Simulation summary

TM gives LiLuS2 in R-3m (-1.5% biaxial strain in the (0001) plane) a V/N of 18.4 Å³ per atom. MACE-MPA-0+D3(BJ) (machine-learned potential) gives ScYLa$_2$O$_6$ in P2$_1$/c, #14 (+0.8% biaxial strain in the (001) plane) a V/N of 14.3 Å³ per atom. PET-OMat-S (machine-learned potential) gives PbSrGeSe$_4$ in Ama2, #40 a V/N of 30.2 Å³ per atom. r²SCAN gives Al$_{12}$NiCu in R$\bar{3}$, #148 (-0.5% uniaxial strain along [11-20]) a V/N of 14.9 Å³ per atom. PBEsol predicts that MnOF in P4$_1$2$_1$2, #92 (remark: not the ground state) has a V/N of 10.6 Å³ per atom. SevenNet-0 (machine-learned potential) gives InAu$_6$Ge in I4/mmm, #139 a V/N of 19.2 Å³ per atom. MACE-MPA-0 (machine-learned potential) predicts that Ni$_5$PdFe$_2$ in Pbam, #55 (-1% biaxial strain in the (001) plane) has a V/N of 11.7 Å³ per atom. As measured, TiAgLaO4 (P4/nmm) has a volume of 13.31 Å³/atom (diffraction). PBEsol gives TiAgLaO$_4$ in P4/nmm, #129 a V/N of 13.1 Å³ per atom. rev-vdW-DF2 gives SnWSSe$_3$ in Cm, #8 a V/N of 24.0 Å³ per atom. HSE06 gives Ru$_6$Nb$_2$Ta$_3$Ti in P4mm, #99 a V/N of 15.5 Å³ per atom. As measured, SnSe2 (P-3m1) has a volume of 25.64 Å³/atom (diffraction). LDA gives tin(IV) selenide in R$\bar{3}$m, #166 a V/N of 24.9 Å³ per atom. PET-MAD-S 1.6 (machine-learned potential) gives Sc2AlGaN4 in Pm (at 10 GPa) a V/N of 11.4 Å³ per atom.